Calculated properties

Formula	Space group	System	Functional	Remark	Result	experimental value
Pt2Lu2O7	Fd-3m	-3.6% biaxial strain in the (111) plane, other dimensions held	mBJ	-	computed energy band gap 2.56 eV	-
Sn2ZrSe4Te2	P-3m1	-	rev-vdW-DF2	-	near-Fermi-level density of states (DOS, window half-width ≈ 0.2 eV) 0.330 states/eV per atom	-
Nb7BaO9	P4/mmm	-	r2SCAN	-	average volume per atom 12.9 A^3/atom	volume = 12.86 Å³/atom (diffraction)
GaNaSb	C2/m	-	TM	doubtful: it includes the strain energy of another functional's geometry	formation enthalpy -0.23 eV/atom	-
Ga5Ru2Sr	Immm	+3% shear strain between [010] and [100]	PBEsol	-	near-Fermi-level density of states (DOS, window half-width ≈ 0.2 eV) 0.498 states/eV per atom; strain energy per atom 2.450 meV atom⁻¹; tangential stress 1.424 GPa	-
antiperovskite Li3SeH	-	-	PBEsol	-	average volume per atom 12.1 A^3/atom	-
Cd2Hg5Te7	R-3m	-	PBEsol	-	formation enthalpy -0.12 eV/atom	-
AlBiS	Cmc21	-3% biaxial strain in the (001) plane, other dimensions held	r2SCAN	-	near-Fermi-level density of states (DOS, window half-width ≈ 0.2 eV) 0.119 states/eV per atom; average in-plane stress (σxx + σyy)/2 (tensile > 0) -3.482 GPa	-
Sn3GaAg2Ca2	Cm	at 0.5 GPa	vdW-DF-cx	-	computed energy band gap 0.00 eV	-
rhombohedral potassium niobium oxide	-	-3% biaxial strain in the (11-20) plane	r2SCAN+D3(BJ)	-	effective mass of electrons 0.47 mₑ	-
RuLaNaCsO6	F-43m	-	MACE-MPA-0 (machine-learned potential)	-	average volume per atom 16.0 A^3/atom	-
Ga2Al2NP3	Cm	-1% biaxial strain in the (100) plane	GFN1-xTB (tight binding)	-	strain energy per atom 1.991 meV atom⁻¹; average in-plane stress (σxx + σyy)/2 (tensile > 0) -1.669 GPa	-
Ir3Ge7-type molybdenum antimonide	-	+2% uniaxial strain along [001], other dimensions held	PBEsol	-	near-Fermi-level density of states (DOS, window half-width ≈ 0.4 eV) 0.834 states/eV per atom; strain energy per atom 4.694 meV atom⁻¹; uniaxial stress σ (positive in tension) 3.442 GPa	-
AlCu2Pt2Co	Fmm2	at 6 GPa	PBEsol	-	near-Fermi-level density of states (DOS, window half-width ≈ 0.2 eV) 0.810 states/eV per atom; DOS spin polarization near EF -28.69 %; maximum local spin moment 1.061 μ_B	-
Ni2PdCo5	R3m	at 15 GPa	PBEsol	-	near-Fermi-level density of states (DOS, window half-width ≈ 0.2 eV) 1.136 states/eV per atom; DOS spin polarization near EF -70.52 %; maximum local spin moment 1.722 μ_B	-
Ru6FeW	P4/mmm	-	HSE06	not the ground state; doubtful	average volume per atom 13.8 A^3/atom	-